{"compound": "Al6 Cu2 Ru1", "space_group": "I4/mmm", "system": "1.5 GPa", "method": "r2SCAN", "volume change [%]": -1.325}
{"compound": "Hf4Ta2CN5", "space_group": "P-3m1", "method": "TPSS", "DOS within ~0.4 eV of EF [states/eV per atom]": 0.235}
{"compound": "As3 Ga2 In5 P4", "space_group": "R3m", "method": "PET-OMat-S (machine-learned potential)", "polycrystalline shear modulus in the Voigt-Reuss-Hill approximation [GPa]": 30.01, "Young's modulus E in the Hill approximation [GPa]": 76.44, "elastic modulus C11 [GPa]": 99.34, "elastic modulus C12 [GPa]": 35.42, "elastic modulus C13 [GPa]": 30.72, "elastic modulus C33 [GPa]": 114.2}
{"compound": "MgCdZnTe3", "space_group": "P3m1", "method": "GW (G0W0@PBE)", "theoretical direct gap Eg,dir [eV]": 1.908}
{"compound": "2H-tungsten diselenide", "system": "(0001) biaxial strain, ε = +2.4%", "method": "GFN1-xTB (tight binding)", "minimum optical phonon frequency ω_min at the Γ point (imaginary modes negative) [cm-1]": 20.85}
{"compound": "Cd1 Pb1 Se1 Te1", "space_group": "R3m", "method": "r2SCAN", "directional harmonic mean hole mass ⟨1/mh*⟩⁻¹ [mₑ]": 0.435}
{"compound": "ZnGa2S4 (zinc thiogallate)", "space_group": "R3m", "method": "vdW-DF2", "remark": "doubtful: it includes the strain energy of another functional's geometry", "total energy with respect to the I-4 structure [meV atom⁻¹]": 168.2}
{"compound": "Ba1 Co1 Cu1 O5 Y1", "space_group": "P4mm", "system": "uniaxially strained by +2% along [100]", "method": "CHGNet 0.3.0 (machine-learned potential)", "E_strained − E_unstrained [meV atom⁻¹]": 1.496, "uniaxial stress (tension positive) [GPa]": 1.581}
{"compound": "Ag (elemental silver)", "system": "1.5 GPa", "method": "SCC-DFTB (tight binding)", "average volume per atom [A^3/atom]": 19.0, "experimental value": "Ag (Fm-3m) at ambient pressure: volume 17.06 Å³/atom (diffraction)"}
{"compound": "Cs6 S6 Sn1 Zn1", "space_group": "Cm", "system": "(100) biaxial strain, ε = +2.4%", "method": "PBEsol", "effective mass of electrons [mₑ]": 0.41}
{"compound": "Ca2 Fe1 O6 Ta1", "space_group": "P4/mmm", "method": "PET-OMat-S (machine-learned potential)", "average volume per atom [A^3/atom]": 12.6}
{"compound": "F3 Fe1 Hg3 O3", "space_group": "P1", "method": "r2SCAN", "largest atomic spin magnetic moment [Bohr magnetons]": 4.070}
{"compound": "As2 O7 Pb2", "space_group": "Fd-3m", "method": "r2SCAN", "a [Å]": 10.31, "ρ [g cm⁻³]": 8.203, "mean nearest-neighbour distance [Å]": 2.017, "experimental value": "As2 O7 Pb2 (phase not stated): density 6.85 g/cm³ (given as specific gravity)"}
{"compound": "In2AlSb3", "space_group": "I-4m2", "method": "PBEsol", "ρ [g cm⁻³]": 5.257, "mean nearest-neighbour distance [Å]": 2.751, "a [Å]": 4.530, "c-axis lattice parameter [Å]": 19.15, "mean distance d_avg of the 4 nearest atoms from the In site [Å]": 2.809}
{"compound": "NaNbS2", "space_group": "P63/mmc", "system": "+3% biaxial strain in the (10-10) plane", "method": "revPBE", "minimum optical phonon frequency ω_min at the Γ point (imaginary modes negative) [cm-1]": 40.40}
{"compound": "α-Sn", "space_group": "Fd-3m", "method": "PBE+D2", "remark": "doubtful", "DOS within ~0.2 eV of EF [states/eV per atom]": 0.056}
{"compound": "As1 Ga6 P2 Sb3", "space_group": "P3m1", "system": "shear strain of +4.5% between the [0001] and [11-20] directions", "method": "PBEsol", "E_strained − E_unstrained [meV atom⁻¹]": 5.055, "shear stress component [GPa]": 1.460}
{"compound": "wurtzite ZnO", "space_group": "P63mc", "method": "PBEsol", "remark": "without LO-TO splitting", "highest optical phonon frequency at Γ [cm-1]": 531, "experimental value": "highest zone-centre phonon 552 cm⁻¹ (the silent B1 mode, at 10 K, by inelastic neutron scattering, on a single crystal)"}
{"compound": "Mo1 Se4 W1", "space_group": "P-3m1", "system": "uniaxially strained by -1.2% along [11-20]", "method": "HSE06@PBE", "theoretical direct gap Eg,dir [eV]": 2.013, "experimental value": "unstrained Mo1 Se4 W1 (alloy, P63/mmc): smallest direct gap 1.56 eV (optical absorption at room temperature)"}
{"compound": "Ga2 In6 Se5 Te3", "space_group": "Pm", "method": "SCAN", "theoretical direct gap Eg,dir [eV]": 0.465}
{"compound": "Hf1 N8 Si5", "space_group": "I-4", "method": "HSE06@PBE", "theoretical bandgap [eV]": 4.77}
{"compound": "Nb1 Se6 Y1", "system": "two-dimensional (2D) nanosheet", "method": "PBEsol", "mean nearest-neighbour distance [Å]": 2.594, "out-of-plane distance between the outermost atoms [Å]": 6.787, "a [Å]": 3.575, "unit-cell edge length b [Å]": 5.264, "mean distance d_avg of the 8 nearest atoms from the Y site [Å]": 2.872}
{"compound": "Ag3 Au3 Sn2", "space_group": "P-6m2", "method": "MACE-MPA-0 (machine-learned potential)", "polycrystalline shear modulus in the Voigt-Reuss-Hill approximation [GPa]": 11.81, "Young's modulus E in the Hill approximation [GPa]": 33.67, "elastic modulus C11 [GPa]": 85.91, "elastic modulus C12 [GPa]": 67.18, "elastic modulus C13 [GPa]": 67.76, "elastic modulus C33 [GPa]": 95.62}
{"compound": "C15 NaPt2", "space_group": "Fd-3m", "method": "vdW-DF-cx", "average volume per atom [A^3/atom]": 17.7, "experimental value": "volume 17.45 Å³/atom (diffraction)"}